HfTaNbN3 (No. 44) / PBE / volume 11.1 Å³/atom
CaCdCl4, 2D form, uniaxial strain εyy = +3%, y in-plane and ⊥ shortest lattice vector / HSE06 / electron affinity 3.54 eV
YInGa4Al2N8 (No. 6), +2.4% strain along [100], no Poisson relaxation / PET-MAD-S 1.6 (machine-learned potential) / energy relative to the unstrained cell 6.300 meV/atom / uniaxial stress, positive in tension 6.752 GPa
titanium(IV) oxide (No. 137) / mBJ / theoretical smallest direct gap 3.512 eV; vs measured: TiO2 (anatase, I41/amd): smallest direct gap 3.5 eV
W2SeTe3 (No. 156), at 4.5 gigapascals / PBE+D3(BJ) / volume 21.5 Å³/atom
ZrFePd (No. 74) / SCAN / net magnetic moment 0.64 μB/atom
ZrAg5Sn2 (No. 25) / PBEsol / lowest optical phonon at the zone centre (negative if imaginary) 43.09 cm⁻¹
Cr3SnAs7 (P-1) / PBE / volume 21.9 Å³/atom
Ge5SiN8 (No. 82), biaxial ε∥ = -1%, (001) plane / r²SCAN / volume 10.9 Å³/atom
CdHgZn2S4 (No. 156), biaxial ε∥ = -1%, (0001) plane / r²SCAN / strain normal to the (0001) plane 0.708 %
Rb4Ca3CdCl12 (No. 229), +1.5% strain applied along the [001] axis / PBEsol (remark: doubtful) / hole mass (harmonic mean over directions) 1.549 m_e
MnFe2 (No. 164) / LDA (remark: without LO-TO splitting) / highest zone-center phonon frequency 303 cm-1
SnWSe4 (No. 10), at 4 gigapascals / TPSS / density of states within about 0.2 eV of the Fermi level 0.397 states/eV per atom
rock salt barium monoselenide, at 0.5 gigapascals / PBEsol / volume 34.9 Å³/atom; vs measured: BaSe (Fm-3m) at ambient pressure: volume 35.94 Å³/atom (diffraction)
Hf2Zr2S3Se5, sheet / HSE06 / theoretical smallest direct gap 1.286 eV
WSnS3Se (No. 156), biaxial ε∥ = +2%, (0001) plane / PBE+D3(BJ) / lattice constant a 3.422 Å / lattice constant c 12.18 Å / density 6.422 g/cm³ / mean distance to the nearest neighbour 2.539 Å / shortest distance from W to its first shell of neighbours 2.474 Å / longest distance from W to its first shell of neighbours 2.474 Å
PbCdS2 (No. 166) / r²SCAN (remark: doubtful: it includes the strain energy of another functional's geometry) / formation energy -0.69 eV/atom
CsMgGdS3 (Cmcm) / PBE+U / formation energy -1.93 eV/atom
Cu2Ag5In3 (No. 6), at 1.5 gigapascals / PBE / lattice constant a 6.633 Å / lattice constant b 3.087 Å / lattice constant c 9.359 Å / density 8.939 g/cm³ / mean distance to the nearest neighbour 2.750 Å / shortest distance from Cu to its first shell of neighbours 2.669 Å
SnZrF6, 2D form, ε_biax = -0.5% in plane / PBE / electron affinity 2.03 eV
FePtGe2 (No. 4), biaxial ε∥ = +2.4%, (001) plane / PBE / volume 15.2 Å³/atom
MnCo2Ni (No. 51) / MEAM (force field) / shear modulus (Hill average) 74.21 GPa / Young's modulus (Hill average) 197.0 GPa
GaScN2 (No. 156) / optB88-vdW / hole mass (harmonic mean over directions) 2.284 m_e
wurtzite BP (P63mc), +1% biaxial strain in the (0001) plane, other dimensions held / PBE0 / theoretical smallest direct gap 4.322 eV; vs measured: BP (F-43m): smallest direct gap 4.25 eV (film, photo- and electroreflectance)